DFT results

Within HSE06 hybrid DFT, CdCa₃O₄(110) surface (space group P4/mmm) (slab thickness = 11.9 Å) is found to have a theoretical direct band gap of 3.578 eV. Within r2SCAN+D4, Sb2SeTe2 (space group R3m) is found to have a V/N of 31 Å3/atom. Measurements on Sb2SeTe2 (R-3m) find a volume of 30.32 Å³/atom (302 K, diffraction).